PBE+D3(BJ) gives trigonal Pt4 S3 Se3 Te2 (P3m1) a theoretical bandgap of 0.0 eV. As measured, GaN (P63mc) at ambient pressure has a band gap of 3.3 eV (0 K, direct). hybrid DFT (HSE06) predicts that rock-salt GaN (Fm-3m) (at 10 GPa) has a theoretical bandgap of 2.2 eV. DFT-PBEsol predicts that cotunnite-type CaH2 (Pnma) has a theoretical bandgap of 2.8 eV. DFT-PBEsol gives Pb2Si3C3Sn2 (P3m1) a theoretical bandgap of 0.0 eV. DFT (r2SCAN) gives orthorhombic Mo1 Nb1 Ru4 Ti2 (Pmmm) ((100) in-plane biaxial strain of -3.6%, no out-of-plane cell relaxation) a theoretical bandgap of 0.0 eV. GW (G0W0 from PBE) gives rhombohedral I1 Mg2 P1 (R3m) a theoretical bandgap of 2.2 eV. DFT (LDA) gives NaLiTa2S6 (R32) a theoretical bandgap of 0.0 eV. As measured, unstrained Si (4-layer polytype, P63/mmc) has a band gap of 1.2 eV (optical transmission). HSE06@PBE gives 2H-Si (-1% (10-10) biaxial strain) a theoretical bandgap of 0.8 eV. PBE+D2 predicts that monoclinic P1 Sn1 Te3 (C2/m) has a theoretical bandgap of 0.0 eV. HSE06@PBE gives cubic Ca3 Cd1 Cl12 Rb4 (Im-3m) (ε = +1.5% along [001], all other strain components zero) a theoretical bandgap of 6.1 eV. DFT-PBE predicts that cubic F6 K1 Na1 Ti1 (F-43m) has a theoretical bandgap of 4.8 eV. DFT (LDA) gives a freestanding sheet of In1 Te1 (in-plane ε_xx = ε_yy = +2%) a theoretical bandgap of 0.9 eV. DFT-PBE predicts that rhombohedral Bi1 Na1 O8 V4 (R3m) (remark: doubtful) has a theoretical bandgap of 0.0 eV. In the lab, GaP0.5As0.5 (alloy, F-43m) shows a band gap of 2.05 eV. HSE06@PBE gives monoclinic ordered GaP0.5As0.5 (Cm) a theoretical bandgap of 2.0 eV. hybrid DFT (HSE06) predicts that trigonal Cu2 Ga1 O4 Sc1 (P-3m1) has a theoretical bandgap of 2.5 eV. DFT (LDA) predicts that monoclinic Mo1 Si6 Ta1 W1 (Cm) ([100], [010] shear strain component = +4.5%) has a theoretical bandgap of 0.0 eV. DFT-PBEsol predicts that hexagonal Ga2 V1 (P6422) has a theoretical bandgap of 0.0 eV. DFT-PBE gives monoclinic C2 N4 Nb5 Ta1 (C2/m) (+1.6% (010) biaxial strain) a theoretical bandgap of 0.0 eV. DFT-PBEsol gives tetragonal Pb1 Pd2 Y2 (P4/mbm) (+1% uniaxial strain parallel to [001]) a theoretical bandgap of 0.0 eV. hybrid DFT (HSE06) gives rhombohedral Mn1 Sn1 Te3 (R3) a theoretical bandgap of 0.0 eV. DFT-PBE gives thortveitite-type Mg2As2O7 (+2% (001) biaxial strain) a theoretical bandgap of 3.0 eV. Experiment gives unstrained Cd0.5Zn0.5Se (alloy, F-43m) a band gap of 2.1 eV (experimental value quoted from Adachi's 2009 compilation). DFT-PBEsol gives trigonal ordered Cd0.5Zn0.5Se (P3m1) ((0001) in-plane biaxial strain of +1%, no out-of-plane cell relaxation) a theoretical bandgap of 0.6 eV. DFT-PBEsol predicts that a freestanding sheet of Se1 Te1 W1 has a theoretical bandgap of 1.4 eV. Experimentally, unstrained Sr2YNbO6 (P21/c) has a band gap of 3.9 eV (powder, diffuse reflectance). DFT-PBEsol predicts that Sr2YNbO6 (P4/mmm) (on the lattice of Sr2ScNbO6) has a theoretical bandgap of 0.0 eV. DFT-PBE predicts that rhombohedral Ag3 Al2 Cu3 (R-3m) ((0001) in-plane biaxial strain of -3.6%, no out-of-plane cell relaxation) has a theoretical bandgap of 0.0 eV. In experiments on unstrained Sb2SeTe2 (R-3m), the band gap is 0.34 eV (296 K, optical transmission). HSEsol predicts that tetradymite-type Sb2SeTe2 (+0.8% (0001) biaxial strain) (remark: doubtful: the step to a band edge, which was taken from another method's bands, may not hold here) has a theoretical bandgap of 0.0 eV. DFT (r2SCAN) predicts that orthorhombic Hf1 O8 Ti2 Zr1 (C222) (-1% (100) biaxial strain) has a theoretical bandgap of 2.6 eV. r2SCAN+D3(BJ) predicts that K3Na3Bi2 (P-6m2) has a theoretical bandgap of 0.4 eV. hybrid DFT (HSE06) gives rhombohedral C5 Pb1 Si4 (R3m) (-2.4% (0001) biaxial strain) a theoretical bandgap of 0.9 eV. In the lab, HgTe (F-43m) shows a band gap of 0 eV (a semimetal, at an unstated temperature). PBE0 gives cubic HgTe (F-43m) a theoretical bandgap of 0.6 eV. DFT (r2SCAN) predicts that cubic Al2 Fe1 Rh1 (Fm-3m) has a theoretical bandgap of 0.0 eV. DFT-PBE predicts that orthorhombic Ga1 Ni3 Sb1 Zn3 (Amm2) (at 12 GPa) has a theoretical bandgap of 0.0 eV.